Calculated properties

Calculations on sulphur (S) (C2/c) (sheared by +1.5% between the [010] and [001] axes) with HSE06+D3 yield a me* of 0.53 m_e. Calculations on Cu5 La1 (F-43m) with DFT-HSE06 (remark: without LO-TO splitting) yield a highest Γ-point phonon frequency of 248 1/cm. Calculations on Al5Te6 (C2/m) with r2SCAN-L yield a mean atomic volume of 25.9 Å^3/atom. With DFT (LDA), we obtain for FePt3Ni2 (Cmmm) (remark: doubtful: it includes the strain energy of another functional's geometry) a ΔEf of -0.12 eV per atom. Calculations on MgCd3S4 (P-4m2) with DFT-HSE06 yield a density ρ of 4.095 g/cm3, an average nearest-neighbour interatomic distance of 2.515 angstrom, a cell length a of 4.132 angstrom, a c-axis lattice parameter of 11.63 angstrom and an average S-site bond length (4 nearest neighbors) of 2.527 angstrom. With r2SCAN+rVV10, we obtain for Hf1 Mo1 S6 Sn1 (P3m1) a ΔEf of -1.00 eV per atom. With DFT-r2SCAN, we obtain for As1 B8 P6 Sb1 (Amm2) a mean atomic volume of 12.6 Å^3/atom. With DFT-r2SCAN, we obtain for beta-tin (-1.2% [001] uniaxial strain) a mean atomic volume of 27.5 Å^3/atom. Measurements on unstrained Sn (I41/amd) find a volume of 27.06 Å³/atom (298 K, diffraction). With DFT (LDA), we obtain for Pu2Co (P-62m) a magnetization M of 3.42 Bohr magnetons per atom. With DFT-r2SCAN, we obtain for Ag1 Hf1 Ti1 (I4mm) a mean atomic volume of 18.7 Å^3/atom. With DFT-r2SCAN, we obtain for Au1 Cr1 Mn2 N1 (P4/mmm) a magnetization M of 2.08 Bohr magnetons per atom. Calculations on Al2 Cd2 S2 Se3 (P-3m1) (keeping the Mg2Al2S2Se3 lattice) with rev-vdW-DF2 yield a directional harmonic mean hole mass ⟨1/mh*⟩⁻¹ of 0.413 m_e. Calculations on N4 Ti7 Zr1 (Amm2) (+2.4% strain along [100], no Poisson relaxation) with DFT-r2SCAN yield an average nearest-neighbour interatomic distance of 2.090 angstrom, a shortest center-to-vertex distance in the N coordination polyhedron of 2.044 angstrom and a maximum distance from N to its first-shell neighbors of 2.231 angstrom. Calculations on Ba1 O6 Ru2 Sr1 (Imm2) (+1.5% strain along [001], no Poisson relaxation) with DFT-PBEsol yield a magnetization M of 0.35 Bohr magnetons per atom. With TM, we obtain for Ni5 Sn1 (R32) (ferromagnetic order) a magnetization M of 0.12 Bohr magnetons per atom. With DFT-PBEsol, we obtain for Ir7 Pb6 Y4 (Im-3m) a ΔEf of -0.33 eV per atom. Calculations on Hg1 S1 Se5 Zn5 (R3) (keeping the Cd5HgSSe5 lattice) with AM05 yield a calculated bandgap of 0.28 eV. With PET-OMat-S (machine-learned potential), we obtain for Hg3ZnSe2Te2 (R3m) a polycrystalline shear modulus in the Voigt-Reuss-Hill approximation of 14.67 GPa, a Young's modulus E in the Hill approximation of 39.08 GPa, an elastic stiffness coefficient c11 of 62.37 GPa, an elastic stiffness coefficient c12 of 28.15 GPa, an elastic stiffness coefficient c13 of 24.66 GPa and an elastic stiffness coefficient c33 of 69.02 GPa. With PET-OMat-S (machine-learned potential), we obtain for Mg1 Mn2 O3 (C2/m) a mean atomic volume of 10.9 Å^3/atom. With r2SCAN+D3(BJ), we obtain for C1 F1 N1 (Pmmn) a me* of 0.71 m_e. With r2SCAN+rVV10, we obtain for H4 I2 O2 Pd1 (Pmna) (under an applied pressure of 2.5 GPa) a mean atomic volume of 15.3 Å^3/atom. Calculations on Co3 Ga1 Mn2 (P-3m1) with MACE-MPA-0 (machine-learned potential) yield a mean atomic volume of 11.8 Å^3/atom. With MS1, we obtain for Ce1 Cu2 Mg1 (P63/mmc) (remark: doubtful: it includes the strain energy of another functional's geometry) a ΔEf of -0.11 eV per atom. Calculations on Hg2 Mg2 Pb1 Te5 (R3m) with vdW-DF-C09 yield a me* of 0.07 m_e. With DFT-PBEsol, we obtain for scheelite-type CaMoO4 (I41/a) (+2% biaxial strain in the (001) plane, other dimensions held) an elastic strain energy of 5.369 meV atom⁻¹ and an average of the two in-plane principal stresses (tension taken as positive) of 3.584 GPa. With DFT-HSE06, we obtain for H2 I4 K1 Rb1 (I422) (-1.5% [100] uniaxial strain) a mean atomic volume of 37.7 Å^3/atom. Calculations on Pd1 Pt2 Se6 (P-31m) (P-31m configuration, 67% heteroatomic pairs) with r2SCAN+D3(BJ) yield an average DOS within approximately ±0.4 eV of the Fermi level of 0.267 states/eV per atom. Calculations on Co1 Fe6 Pt2 Ru1 (P4mm) with DFT-r2SCAN yield a magnetization M of 1.96 Bohr magnetons per atom. Calculations on PtGe7SeTe7 (Cm) with DFT-PBEsol yield a mean atomic volume of 24.4 Å^3/atom. Calculations on Ba2CuH6 (I4/mmm) with SevenNet-0 (machine-learned potential) yield an elastic stiffness coefficient c44 of 19.90 GPa, a ν (Hill average) of 0.334, a longitudinal sound velocity vl (polycrystalline) of 3.635 km s⁻¹, a vt (polycrystal) of 1.815 km s⁻¹ and an elastic-constant Debye temperature TD of 252.6 K. With DFT (LDA), we obtain for Pt1 Sn1 U1 (P-62m) (+0.5% [1-100] uniaxial strain) an average DOS within approximately ±0.2 eV of the Fermi level of 2.603 states/eV per atom, a near-EF spin polarization of 71.73 % and a max. atomic spin moment ms of 2.162 μB. Calculations on K1 O3 Ru1 (R-3) with PBEsol+DMFT yield a largest persistent d-electron local moment in the paramagnet of 0.268 μB, a largest equal-time local magnetic moment of any d shell of 1.653 μB and a QP mass enhancement of 1.270.